DFT results

Q: What does DFT-PBE give for K2Ca2AsBi (P4mm, no. 99) (remark: without LO-TO splitting)?
A: The highest phonon wavenumber at q = 0 (without LO–TO splitting) is 198 cm-1.

Task: estimate the DFT-PBEsol result for epsilon-Fe ((0001) in-plane biaxial strain of +1.5%, no out-of-plane cell relaxation) (remark: without LO-TO splitting).
Answer: highest phonon wavenumber at q = 0 (without LO–TO splitting) 329 cm-1

Q: What does DFT-PBEsol give for tetragonal WO3 (P4/ncc, no. 130) (4 GPa) (remark: without LO-TO splitting)?
A: The highest phonon wavenumber at q = 0 (without LO–TO splitting) is 1073 cm-1.

Q: What does DFT-PBEsol give for PtNi2 (P-3m1) (remark: without LO-TO splitting)?
A: The highest phonon wavenumber at q = 0 (without LO–TO splitting) is 278 cm-1.

Task: estimate the DFT-PBE result for wurtzite InSb (P6_3mc, no. 186) (remark: without LO-TO splitting).
Answer: highest phonon wavenumber at q = 0 (without LO–TO splitting) 168 cm-1
In the lab, InSb (zincblende, F-43m) shows a highest zone-centre phonon of 179.6 cm⁻¹ (300 K, polarized micro-Raman).

Q: What does PET-MAD-S 1.6+D3(BJ) (machine-learned potential) give for GeSSe (P3m1) (remark: without LO-TO splitting)?
A: The highest phonon wavenumber at q = 0 (without LO–TO splitting) is 362 cm-1.

Task: estimate the DFT-PBE result for GeSi3 (P-4m2) (remark: without LO-TO splitting).
Answer: highest phonon wavenumber at q = 0 (without LO–TO splitting) 477 cm-1
When Si0.75Ge0.25 (diamond-type random alloy, Fd-3m) is measured, the highest zone-centre phonon is 502 cm⁻¹ (film, 300 K, Raman scattering).

Task: estimate the PET-OMat-S (machine-learned potential) result for TiFePdSi2 (titanium iron palladium silicide) (I-4m2, no. 119) (remark: without LO-TO splitting).
Answer: highest phonon wavenumber at q = 0 (without LO–TO splitting) 540 cm-1